Calculated properties

When a neutral In vacancy (site 3 of 3) in ScInN2 [Amm2] (24-atom cell) is calculated with WC (remark: doubtful), the net spin magnetisation per cell is 0.231 μ_B and the highest spin moment of any atom is 0.044 μ_B.
When a 2D sheet of HfPtSe3Te [Pm, #6] (2 layers) is calculated with r2SCAN+D3(BJ) (remark: doubtful: the gap is so narrow that the bands may be crossed or inverted), the calculated E_gap is 0.03 eV.
When the (11-20) surface of In3PAs2 [P3m1, #156] (8.6 Å film) is calculated with PET-OMat-S (machine-learned potential), the γ_surf is 0.47 J m⁻².
We ran r2SCAN on the (001) surface of monoclinic InGaO3 [C2/m] (5.9 Å film) and found that its γ_surf is 1.36 J m⁻².
When a Sc-for-Hf substitution (ScHf) (site 2 of 3) in Hf6ZrC7 [R-3m, #166] (5.56% Sc) is calculated with PBE, the lattice parameter a is 3.293 Å, the unit cell dimension c is 56.45 Å, the avg. dopant–NN distance (6 neighbors) is 2.349 Å and the ΔV/V (per-atom volumes) is 0.044 %.
When neutral antisite As on the Al sublattice (AsAl) (next to 2 As and 2 Sb) in ordered In0.5Al0.5As0.25Sb0.75 [Pmm2, #25] (32-atom cell, from the pure elements) is calculated with MACE-MPA-0 (machine-learned potential), the ΔEf is 1.24 eV.
When GaAlAs2 [Cm] is calculated with revPBE+D3(BJ) (remark: doubtful: it includes the strain energy of another functional's geometry), the heat of formation is -0.32 eV per atom.
We ran B3LYP on a P-for-S substitution (PS) (next to 1 Hg and 3 Mg) in ordered Mg0.5Hg0.5S [R3m, #160] (1 in 14) and found that its calculated widest band gap in the vicinity of the Fermi level is 1.082 eV, its calculated E_gap (HOMO-LUMO) is 0.846 eV and its highest spin moment of any atom is 0.143 μ_B.
When the (100) surface of FeNiB2 [Pmn2_1, #31] (7.7 Å film) is calculated with RPBE (remark: doubtful), the vacuum work function is 4.81 eV.
When the (11-20) surface of HfNb2 [P-3m1] (4.7 Å film) is calculated with PBEsol, the mean NN distance is 2.679 Å, the z_max − z_min of the slab's atomic positions is 2.509 Å and the shortest interatomic distance is 2.616 Å.
We ran PBEsol on the (11-20) surface of Cs2PtCl3I3 [R3m, #160] (8.0 Å film) and found that its calculated E_gap is 1.30 eV.
When HfMoS4 [Pm] is calculated with LDA, the calculated E_gap is 0.00 eV.
We ran r2SCAN on neutral antisite Ni on the Th sublattice (NiTh) (18-fold site) in Th2Ni17 [P6_3/mmc, #194] (38-atom cell, Th-rich) and found that its ΔEf is 5.00 eV.
Measurements on undoped BP (F-43m) find a band gap of 2.1 eV (indirect). When a Hg-for-B substitution (HgB) in cubic BP (1 in 27) is calculated with PBEsol+D3(BJ), the calculated widest band gap in the vicinity of the Fermi level is 0.473 eV and the calculated E_gap (HOMO-LUMO) is 0.000 eV.
When a neutral Si vacancy (VSi) (site 3 of 3) in TaSi3C4 [Cm, #8] (24-atom cell, from the pure elements) is calculated with MS2 (remark: doubtful: it includes the strain energy of another functional's geometry), the ΔEf is 0.76 eV.
When CoNiCuSn [P2_1/m, #11] is calculated with MACE-MPA-0 (machine-learned potential), the heat of formation is -0.01 eV per atom.
When Al4GaAs5 [Cm] is calculated with r2SCAN, the mean atomic volume is 22.8 Å³/atom.
When InSe (layered, R3m) is measured, the electron affinity is 4.45 eV (few layers). We ran PBEsol+D3 on a 2D sheet of InSe [R3m, #160] (1 layer) and found that its E_vac − E_CBM is 4.39 eV.
When Mg0.25Zn0.75O (alloy, P63mc) is measured, the band gap is 3.83 eV (film, optical absorption). We ran B3LYP on a N-for-O substitution (NO) (next to 4 Zn) in ordered Mg0.25Zn0.75O [P-4m2, #115] (1 in 16) (remark: doubtful) and found that its calculated widest band gap in the vicinity of the Fermi level is 1.735 eV, its net spin magnetisation per cell is 1 μ_B and its highest spin moment of any atom is 0.468 μ_B.
We ran PBEsol on Hf3SnSe8 [P-3m1, #164] (remark: doubtful: it includes the strain energy of another functional's geometry) and found that its heat of formation is -1.04 eV per atom.
In the lab, MoO3 (Pnma) shows an electron affinity of 6.4 eV. We ran PBE on a 2D sheet of α-MoO3 (1 layer) and found that its E_vac − E_CBM is 6.82 eV.
We ran PBE on the (100) surface of YNi2B2C [I4/mmm, #139] (7.1 Å film) and found that its γ_surf is 2.14 J m⁻².
When a (001) thin film of CaCl2 (about 10 Å thick) is calculated with PBEsol, the lattice parameter a is 6.176 Å, the b-axis lattice constant is 6.412 Å, the mean NN distance is 2.639 Å and the thickness between the outermost atoms is 8.388 Å.
We ran r2SCAN+D3(BJ) on ordered NbS1.25Se0.75 [P3m1, #156] (remark: doubtful: the average over energy may be far from the value at the Fermi level itself, and can even change the other way) and found that its DOS within ~0.4 eV of EF is 0.673 states/eV per atom.